Computed values

At the LDA level, VMoC2 (space group R3m) shows a density of states within about 0.2 eV of the Fermi level of 0.493 states/eV per atom and a mean Fermi velocity of 3.663 10⁵ m/s. At the r2SCAN level, Na3PO4 (space group I-42m) shows a volume of 13.5 Å³/atom. At the r2SCAN level, SrAs2Sc2O7 (space group R32) shows a static permittivity of 7.1. At the r²SCAN+rVV10 level, Sn2S2SeTe (space group P3m1) (-0.5% axial strain in the [1-100] direction) shows a density of states within about 0.2 eV of the Fermi level of 0.189 states/eV per atom. At the PBEsol level, Ta4TiVN6 (space group P-6) shows a density of states within about 0.4 eV of the Fermi level of 0.172 states/eV per atom, a shear modulus (Hill average) of 186.4 GPa, a Young's modulus (Hill average) of 465.3 GPa, an elastic constant C11 of 535.7 GPa, an elastic constant C12 of 223.6 GPa and an elastic constant C13 of 143.6 GPa. At the r2SCAN level, In2Si2O7 (space group C2/m) (+2% uniaxial strain along [001], other dimensions held) shows a computed band gap of 3.50 eV. According to PBEsol, Cs2K2BeBi2 (space group R-3m) has a volume of 46.4 Å³/atom. At the PBEsol level, CuPt-ordered InGaP2 (space group R3m) (+1% biaxial strain in the (10-10) plane) shows a computed smallest direct gap of 0.532 eV. As measured, unstrained Ga0.5In0.5P (CuPt-ordered, R3m) has a band gap of 1.85 eV (298 K, ordered alloy, smallest gap observed). At the rVV10 level, InGaTe2 (space group R3m) (remark: without LO-TO splitting) shows a top optical phonon of 254 cm-1. At the PET-OMat-S (machine-learned potential) level, Pb2Se3S (space group Pm) shows a bulk modulus of 33 GPa. According to PET-OMat-S (machine-learned potential), Ta3AuZn2 (space group P4/mmm) has a lowest optical phonon at the zone centre (negative if imaginary) of 67.84 cm⁻¹. According to MACE-MPA-0 (machine-learned potential), Zr4CdGa (space group I422) has a shear modulus (Hill average) of 27.41 GPa, a Young's modulus (Hill average) of 74.56 GPa, an elastic constant C11 of 120.5 GPa, an elastic constant C12 of 96.27 GPa, an elastic constant C13 of 66.56 GPa and an elastic constant C33 of 109.3 GPa. At the GFN1-xTB (tight binding) level, 2H-NbS2 (space group P63/mmc) (+6.75% shear strain between [1-100] and [0001]) (remark: without LO-TO splitting) shows a top optical phonon of 358 cm-1. When unstrained NbS2 (3-layer polytype, R3m) is measured, the highest zone-centre phonon is 450 cm⁻¹ (Raman spectroscopy). According to r2SCAN, ScHfMo4 (space group F-43m) (10 GPa) has a lattice constant a of 7.433 Å, a density of 9.821 g/cm³, a mean distance to the nearest neighbour of 2.777 Å, a shortest distance from Sc to its first shell of neighbours of 3.081 Å, a longest distance from Sc to its first shell of neighbours of 3.219 Å and a change in volume of -4.756 %. According to PBEsol+SOC, Na3MnH6 (space group R-3) has a largest spin moment on one atom of 2.091 μB and a largest orbital moment on one atom, in size of 0.030 μB. At the LDA level, CsRbGeBr4 (space group I4mm) (+2% biaxial strain in the (110) plane) shows a computed band gap of 1.18 eV.